{"compound": "InAlP₂", "space_group": "P4̄m2, tetragonal", "system": "Mgᵢ", "method": "r²SCAN, against HSE06's band edges", "position of the defect's donor level below E_CBM [eV]": 0.22, "min(ET − EV, EC − ET) for the deepest defect level [eV]": 0.22}
{"compound": "PdSbSe", "space_group": "P213", "method": "r2SCAN", "ρ [g/cm3]": 7.82, "E_compound − E_competing phases [meV per atom]": -71, "atomisation energy per atom [eV per atom]": 3.50, "total DOS at the Fermi energy [per eV per atom]": 0.42, "observed": "density 8.09 g/cm³ (milotaite, calculated from X-ray cell)"}
{"compound": "Y3Pd2", "space_group": "R-3", "system": "(10-11) surface", "method": "r2SCAN", "Ead of O using r²SCAN [eV]": -3.84, "r²SCAN adsorption energy of CO [eV]": -3.24, "r2SCAN adsorption energy of O relative to that of CO [eV]": -0.60}
{"compound": "MgCd₂ZnTe₄", "space_group": "I4̄, tetragonal", "method": "derived from a search for surface states (r²SCAN)", "remark": "may differ on a face or cut of like energy", "semi-local surface gap normalised to the bulk value, Eg,surf/Eg,bulk [%]": 100}
{"compound": "delta′-Ti₂N", "space_group": "I4₁/amd, tetragonal", "method": "r2SCAN", "elongation ratio of the Wulff shape": 1.01, "Wulff shape flatness": 1, "surface area fraction of the dominant form on the equilibrium crystal shape [%]": 53.6, "area-weighted mean surface energy from the Wulff construction [J/m^2]": 2.18, "nanoparticle formation energy (size 5 nm) [eV per atom]": -1.205, "degree of sphericity of the equilibrium crystal habit": 0.87}
{"compound": "ZrTa₃C₄", "space_group": "C2/m, monoclinic", "method": "r2SCAN", "mean atomic volume [A^3/atom]": 12}
{"compound": "Sr₃CoN₃(0001) slab", "space_group": "P6₃/m, hexagonal", "method": "RPBE", "energy of hydrogen adsorption with the revised Perdew–Burke–Ernzerhof (RPBE) functional [eV]": -0.63, "energy of chlorine adsorption with the revised Perdew–Burke–Ernzerhof (RPBE) functional [eV]": -2.78, "ΔE_H* − ΔE_Cl* (RPBE) [eV]": 2.15}
{"compound": "Au3Pb2", "space_group": "Fdd2", "system": "(010) surface", "method": "r²SCAN+rVV10", "workfunction [eV]": 4.2}
{"compound": "Mg₂Ir₅B₂As", "space_group": "P4/mbm, tetragonal", "method": "r2SCAN", "shear modulus μ [GPa]": 100, "Young's modulus E [GPa]": 262}
{"compound": "MgHg4Te5", "space_group": "I-4m2", "system": "start: HSE06", "method": "G0W0 from HSE06", "lowest direct QP gap from one-shot GW starting from HSE06 [eV]": 0.66, "excess of the smallest direct quasiparticle bandgap over the fundamental one in one-shot GW from HSE06 [eV]": 0.00}
{"compound": "Sr₃Sn₂O₇", "space_group": "Cmcm, orthorhombic", "method": "a search for hops corrected in HSE06 (with a learned potential, which alone relaxed some or all structures)", "HSE06 migration barrier of interstitial H along the lowest-energy path [eV]": 0.344}
{"compound": "SrB₂S₄", "space_group": "P2₁/c, monoclinic", "method": "r2SCAN", "formation energy per atom [eV per atom]": -1.1}
{"compound": "MgAlH₅", "space_group": "C222₁, orthorhombic", "method": "HSE06", "computed direct band gap [eV]": 4.62}
{"compound": "Zr₂TiN₃", "space_group": "P3̄m1, trigonal", "method": "r2SCAN", "mean atomic volume [A^3/atom]": 11}
{"compound": "TaNb4C4", "space_group": "I4/m", "system": "dilute O solute", "method": "r2SCAN", "C-site substitutional solution enthalpy of O [eV]": -3.03, "enthalpy of solution of O substituting for C at the solubility limit [eV]": 1.05, "misfit volume of substitutional oxygen on the carbon sublattice [Å³]": -1.0}
{"compound": "KInSe2", "space_group": "I4/mcm", "method": "HSE06", "computed direct band gap [eV]": 2.73, "computed band gap with SOC [eV]": 2.59, "observed": "KInSe2 (C2/c): band gap 2.71 eV (film, UV/visible spectroscopy)"}
{"compound": "CaIrO3", "space_group": "Pnma", "system": "(010) surface", "method": "PET-MAD", "E_ads(H₂O, molecular) (MLIP energies and geometries) [eV]": -1.32}
{"compound": "HfMoAl(010) slab", "space_group": "Cmcm, orthorhombic", "method": "r2SCAN", "workfunction [eV]": 4.3}
{"compound": "Zr₆AuIn(312) slab", "space_group": "Pm3̄, cubic", "method": "r2SCAN", "workfunction [eV]": 3.5}
{"compound": "InGaTe₃(010) slab", "space_group": "Cc, monoclinic", "method": "r2SCAN", "r²SCAN adsorption energy of NH₃ [eV]": -1.16}
{"compound": "HfTa₅C₆(101̄) slab", "space_group": "C2/m, monoclinic", "system": "slab: large", "method": "RPBE", "energy of fluorine adsorption with the revised Perdew–Burke–Ernzerhof (RPBE) functional [eV]": -1.566}
{"compound": "Sc₇SiS₅", "space_group": "Cmcm, orthorhombic", "method": "r2SCAN", "formation energy per atom [eV per atom]": -1.8}
{"compound": "TiMoTc(041) slab", "space_group": "Cmcm, orthorhombic", "method": "r²SCAN+rVV10", "workfunction [eV]": 3.9}
{"compound": "Ca3Pd2", "space_group": "R-3", "system": "neutral Ca vacancy", "method": "r2SCAN", "net magnetic moment of the vacancy supercell relative to the pristine supercell [Bohr magnetons]": 0.00}